First-principles data

NaCl-type strontium oxide, (110)-plane biaxial strain: +3%; DD-r2SCANH; theoretical band-gap energy: 5.77 eV [measured: unstrained SrO (Fm-3m): band gap 5.8 eV]
Mn₂Pd₃ intermetallic (I4/mmm, no. 139), parallel spin configuration; r²SCAN; theoretical band-gap energy: 0.00 eV
InS (indium monosulfide) (I4/mmm, no. 139), external pressure of 1.5 GPa; MS-PBEl; theoretical band-gap energy: 0.17 eV [measured: InS (orthorhombic, Pnnm) at ambient pressure: band gap 1.9 eV]
A15 Cr₃Rh (Pm-3n, no. 223), under biaxial strain of +1% in the (001) plane, other dimensions fixed; HISS; theoretical band-gap energy: 0.00 eV [measured: unstrained Cr3Rh (A15, Pm-3n): band gap 0 eV (a metal, no gap)]
Co₂NiPt₂ intermetallic (R3m, no. 160), in the unit cell of Co₂NiAl₂; AM05; theoretical band-gap energy: 0.00 eV
V2Au (I4/mmm); GGA-PBEsol; theoretical band-gap energy: 0.00 eV
C₃Ge₃Si₄ (R3m, no. 160), external pressure of 1.5 GPa; GGA-PBEsol; theoretical band-gap energy: 0.00 eV
S₅Se₂TeZn₈ (P3m1, no. 156), under biaxial strain of +1.5% in the (0001) plane, other dimensions fixed; DFT-LDA; theoretical band-gap energy: 0.21 eV
Ti3SSe3Te2 (P3m1); HSE06+D3(BJ); theoretical band-gap energy: 0.00 eV
SrHfO₃ (strontium hafnate) (R-3c, no. 167); DD-RSH-CAM; theoretical band-gap energy: 6.93 eV [measured: SrHfO3 (cubic perovskite, Pm-3m): band gap 6.1 eV]
Rb₃SeTaTe₃ (R3m, no. 160), in the unit cell of K₃TaSeTe₃; revM11; theoretical band-gap energy: 6.34 eV
orthorhombic Al₆Mn, -2.4% uniaxial deformation along [010]; PBEsol+DMFT; theoretical band-gap energy: 0.00 eV [measured: unstrained Al6Mn (Cmcm): band gap 0 eV (metallic, no gap)]
Cr₄AgHgSe₈ (chromium silver mercury selenide) (F-43m, no. 216); r²SCAN; theoretical band-gap energy: 0.00 eV
La₂Pd₆In intermetallic (P-3m1, no. 164); HSE; theoretical band-gap energy: 0.00 eV
SrMnWO6 (P312); HSE; theoretical band-gap energy: 3.82 eV
PbSSe₃Zn₃ (Pmm2, no. 25), +0.5% uniaxial deformation along [010]; HSE; theoretical band-gap energy: 1.40 eV
C₂H₆Cd (P2₁/c, no. 14), +6.75% shear, axes [010] and [100]; r2SCAN+D3(BJ)-ATM+SOC; theoretical band-gap energy: 4.07 eV
Ca₈Rh intermetallic (Fm-3m, no. 225); HISS; theoretical band-gap energy: 0.00 eV
C₁₀H₆Cl₂N₂S₂ (P-1, no. 2), external pressure of 3 GPa; DD-r2SCANH; theoretical band-gap energy: 3.86 eV
phenanthrene (C₁₄H₁₀), external pressure of 3 GPa; HSE06+D3; theoretical band-gap energy: 3.39 eV
Rb₄TaNb₃N₈ (rubidium tantalum niobium nitride) (P-4, no. 81); r²SCAN; theoretical band-gap energy: 2.36 eV
KTlCl₂ (potassium thallium chloride) (R-3m, no. 166); HSE; theoretical band-gap energy: 4.71 eV
Ca₂GaSe₄ (calcium gallium selenide) (P2₁/c, no. 14), in the unit cell of Ba₂GaSe₄; TASK; theoretical band-gap energy: 2.35 eV
orthorhombic tungsten diphosphide, +2.4% shear, axes [100] and [001]; HSE; theoretical band-gap energy: 0.00 eV [measured: unstrained WP2 (Cmc21): band gap 0 eV (a metal, no gap)]
K₂SrCdSb₂ (potassium strontium cadmium antimonide) (P-4m2, no. 115); LDA (VWN); theoretical band-gap energy: 0.48 eV
Sr₃Ga₂As₄ (strontium gallium arsenide) (C2/m, no. 12); HSE (remark: doubtful); theoretical band-gap energy: 0.29 eV
RbCl₂ (rubidium chloride) (I4/mmm, no. 139); r²SCAN; theoretical band-gap energy: 2.75 eV
NiPd₃InSb (nickel palladium indium antimonide) (P3m1, no. 156); GGA-PBEsol; theoretical band-gap energy: 0.00 eV
Ru2NiAl (Fm-3m), +0.5% biaxial strain in the (001) plane; optPBE-vdW; theoretical band-gap energy: 0.00 eV
Cd₅SeSnTe₅ (Pm, no. 6), in the unit cell of SnGe₅SeTe₅; HSE; theoretical band-gap energy: 0.00 eV
HfRhIn₅ intermetallic (P4/mmm, no. 123); WC; theoretical band-gap energy: 0.00 eV
spinel cadmium gallate (Fd-3m, no. 227), external pressure of 4 GPa; OFR2; theoretical band-gap energy: 1.88 eV [measured: CdGa2O4 (Fd-3m) at ambient pressure: band gap 3.5 eV (powder, diffuse reflectance)]